DFT results

CdInSbSe, film with its surfaces parallel to the (11-20) planes, around 9 Å in thickness, indices relative to the ordered structure's axes, outermost Sb exchanged for Bi
functional: DFT-HSE06
CBM depth below vacuum: 3.46 eV

Nb2VAu2 (space group I4/mmm), (001) surface plane, 15.2 Å slab
functional: DFT-HSE06
theoretical Eg: 0.00 eV

Cd3ZnSe4 (space group Pmm2), Hg-for-Zn substitution (Hg_{Zn}), site fraction 1/4
functional: DFT (LDA)
theoretical largest Eg near the Fermi energy: 0.261 eV
theoretical HOMO-LUMO energy gap ΔEHL: 0.261 eV

Ti7Nb3 (space group C2/m)
functional: DFT-PBEsol
electronic density of states near the Fermi level (within about 0.2 eV): 1.624 states/eV per atom

ErPt2 (space group Fd-3m)
functional: OFR2
remark: not the ground state
electronic density of states near the Fermi level (within about 0.4 eV): 1.808 states/eV per atom
DOS spin polarization near EF: -67.43 %
maximum local spin moment: 2.603 μ_B

ScIn2AlO6 (space group C2/m), As-for-O substitution (As_{O}) (3-fold site), site fraction 1/24
functional: DFT-HSE06
unit-cell edge length a: 9.515 angstrom
unit-cell edge length b: 5.449 angstrom
unit-cell parameter c: 5.218 angstrom
avg. dopant–NN distance (3 neighbors): 2.477 angstrom
volume change per atom: 5.426 %

Sc5Co2Au (space group Fmmm), neutral vacancy on the Co sublattice (V_{Co}) (site 2 of 2), 32-site supercell
functional: DFT (LDA)
electronic density of states near the Fermi level (within about 0.4 eV): 1.162 states/eV per atom

MnSn2 (space group I4/mcm)
functional: MACE-MPA-0 (machine-learned potential)
atomic volume: 20.2 A^3/atom
measured: volume 19.94 Å³/atom (157 K, diffraction)

Fe2Ir3Zn (space group P4/mmm), (110) surface plane, 3.8 Å slab
functional: DFT-r2SCAN
remark: doubtful: it includes the strain energy of another functional's geometry
surface energy σ: 2.52 J/m²

Ni2AuIn (space group Fm-3m)
functional: DFT-r2SCAN
electronic density of states near the Fermi level (within about 0.4 eV): 0.602 states/eV per atom

Rb2NiBr5 (space group I4mm)
functional: HISS
CBM effective mass: 1.64 m_0

ZrNiGe (space group P4/nmm)
functional: PET-OMat-S (machine-learned potential)
single-crystal elastic constant C44: 82.24 GPa
Hill-averaged Poisson ratio: 0.274
speed of sound (longitudinal, polycrystalline): 5.669 km/s
polycrystalline shear wave velocity: 3.163 km/s
Debye temperature ΘD from the average sound velocity: 415.9 K

NbW2Se6 (space group Cm)
functional: HSE06+D3(BJ)
remark: doubtful: it includes the strain energy of another functional's geometry
formation energy per atom: -0.72 eV/atom

SrMg5In2 (space group Immm), Ge-for-In substitution (Ge_{In}), site fraction 1/6
functional: optB86b-vdW
remark: doubtful: it includes the strain energy of another functional's geometry
substitution energy E_sub: -0.49 eV

VNi3, (10-10) film, about 8 Å thick, with Pd for the outermost Ni
functional: HSEsol
work function: 5.12 eV

tetragonal BaTiO3 (space group P4mm)
functional: GW (G0W0@PBEsol)
theoretical largest Eg near the Fermi energy: 3.560 eV
theoretical HOMO-LUMO energy gap ΔEHL: 3.560 eV
measured: band gap 3.05 eV (ceramic, 298 K)